Computed values

## Y3Au2Ga (P4/mmm)
DFT-PBEsol results
calculated electronic band gap: 0.0 eV

## iron platinum antimonide Fe₈Pt₇Sb (Fmmm, orthorhombic), dopants on nearby sites
SevenNet-l3i5 (machine-learned potential) results
pair interaction energy E_int (negative values indicate attraction): 0.088 eV

## barium arsenide Ba₄As (I4/m, tetragonal)
hybrid DFT (HSE06) results
electronic density of states near the Fermi level (within about 0.4 eV): 0.758 states/eV per atom

## scandium hafnium tin carbide Sc₃HfSn₂C₂ (P3m1, trigonal)
HISS results
electronic density of states near the Fermi level (within about 0.2 eV): 0.269 states/eV per atom

## Y-Sc compound YSc₄ (I4/mmm, tetragonal), (1 1 0)-oriented surface, film 9.3 angstroms in thickness
HISS results
remark: doubtful: it includes the strain energy of another functional's geometry
surface energy: 1.1 J/m2

## 1T-platinum ditelluride
r2SCAN+SOC results
electronic density of states near the Fermi level (within about 0.4 eV): 0.364 states/eV per atom

## Ca-Bi compound Ca₂Bi₃ (C2/m, monoclinic), (1 0 0)-oriented surface, film 12.0 angstroms in thickness
DFT (r2SCAN) results
nearest-neighbor distance averaged over all atoms: 3.218 angstrom
film thickness (nucleus to nucleus): 11.00 angstrom
minimum nearest-neighbour distance: 3.047 angstrom

## hafnium titanium carbide HfTi₄C₅ (I4/mmm, tetragonal), (1 1 0)-oriented surface, film 4.4 angstroms in thickness
hybrid DFT (HSE06) results
calculated electronic band gap: 0.0 eV

## Fe-Co-Pt compound Fe₂CoPt₃ (Cmmm, orthorhombic)
DFT-PBEsol results
K0: 237 GPa

## BaSbSe₂F (P2₁/c, monoclinic), 2D sheet, number of layers: 1
HSE12+SOC results
EA: 3.9 eV

## (1 1 0) L21 ScPt₂In surface, film 9.2 angstroms in thickness
hybrid DFT (HSE06) results
remark: doubtful: it includes the strain energy of another functional's geometry
surface energy: 1.1 J/m2

## Ba-Rh-Au-Cu compound Ba₈RhAu₂Cu (P2/m, monoclinic), neutral gold vacancy, 24-atom supercell, elemental reference states
DFT (r2SCAN) results
formation energy E_f: 1.6 eV

## TiPt2Cu (P4/mmm), (110) surface, 11.4 Å film
optB88-vdW results
electron work function: 5.0 eV

## LiSb₃O₈ (P2₁/c, monoclinic), substitutional chlorine on the oxygen site (site 3 of 4), 3.12% Cl-doped
DFT (r2SCAN) results
unit-cell edge length a: 5.668 angstrom
length of lattice vector b: 4.788 angstrom
c: 10.44 angstrom
average distance from the dopant site to its 3 nearest neighbors: 2.340 angstrom
ΔV/V (per-atom volumes): 3.597 %

## PtSbSe (P3m1, trigonal), substitutional molybdenum on the antimony site, 1 out of 9
DFT (r2SCAN) results
substitution energy E_sub: 1.4 eV

## palmierite-type Ba3Nb2O8 (R-3m), Er substituting for Nb, 1 in 4
DFT-PBEsol results
calculated largest gap near EF: 3.308 eV
calculated HOMO-LUMO energy gap ΔEHL: 0.168 eV

## CuP₂BiSe₆ (R-3, rhombohedral)
DFT (LDA) results
calculated smallest direct gap: 1.256 eV
measured: CuP2BiSe6 (P-31c): band gap = 1.2 eV (powder, 295 K, diffuse reflectance)

## Nb-Fe-Ir-Al compound NbFeIrAl (F-43m, cubic), (1 1 0)-oriented surface, film 8.6 angstroms in thickness
DFT (r2SCAN) results
surface energy: 2.2 J/m2

## WMoSSe₃ (P2/m, monoclinic), 2D sheet, number of layers: 1
rVV10 results
cleavage energy Ecl: 0.5 J/m2

## chromium iron arsenide CrFeAs (P-62m, hexagonal), substitutional niobium on the chromium site, 1 out of 9
MACE-MPA-0 (machine-learned potential) results
remark: not the ground state
substitution energy E_sub: -1.0 eV

## NdBr3 (Cmcm), sheet, 1 layer
r2SCAN+D3(BJ) results
EA: 6.1 eV

## Ti4Co7Ge6 (Im-3m)
r2SCAN+rVV10 results
electronic density of states near the Fermi level (within about 0.4 eV): 0.737 states/eV per atom

## Pd-Au-Ag-Sn compound PdAu₃Ag₅Sn₃ (P3m1, trigonal)
r2SCAN+SOC results
electronic density of states near the Fermi level (within about 0.4 eV): 0.328 states/eV per atom

## Hf2Co2Au (P4/mbm), (100) surface, 6.9 Å film
DFT-PBEsol results
electron work function: 3.8 eV

## BeCdO2 (I-42d), (110) surface, 9.8 Å film
optB86b-vdW results
EA: 4.3 eV

## niobium vanadium carbide NbV₂C₂ (R-3m, rhombohedral), (11-20)-oriented surface, film 7.5 angstroms in thickness
DFT (LDA) results
electronic density of states near the Fermi level (within about 0.2 eV): 0.669 states/eV per atom
DOS spin polarization near EF: 3.83 %
maximum local spin moment: 0.480 μB

## Sr2PdIn2Sn4 (I4/mmm), neutral In-on-Sn antisite, 36-atom cell
DFT-PBEsol results
electronic density of states near the Fermi level (within about 0.4 eV): 0.469 states/eV per atom

## Pb4SSe2Te (R3m), (11-20) surface, 8.7 Å film
hybrid DFT (HSE06) results
ionisation energy: 5.0 eV

## zirconium ruthenium telluride Zr₆RuTe₂ (P31m, trigonal), substitutional chlorine on the tellurium site, 1 out of 6
DFT (r2SCAN) results
unit-cell edge length a: 7.848 angstrom
c: 3.610 angstrom
average distance from the dopant site to its 9 nearest neighbors: 2.983 angstrom
ΔV/V (per-atom volumes): -1.325 %

## V2Cr2GaSe8 (Imm2), (110) surface, 15.1 Å film
DFT (r2SCAN) results
net spin moment: 0.7 μB per atom

## (0 0 1) perovskite SrIrO₃ surface, film 5.5 angstroms in thickness
DFT (LDA) results
electronic density of states near the Fermi level (within about 0.2 eV): 0.706 states/eV per atom

## zirconium niobium aluminum carbide ZrNb₃Al₂C₂ (P3m1, trigonal)
mTASK results
electronic density of states near the Fermi level (within about 0.4 eV): 0.315 states/eV per atom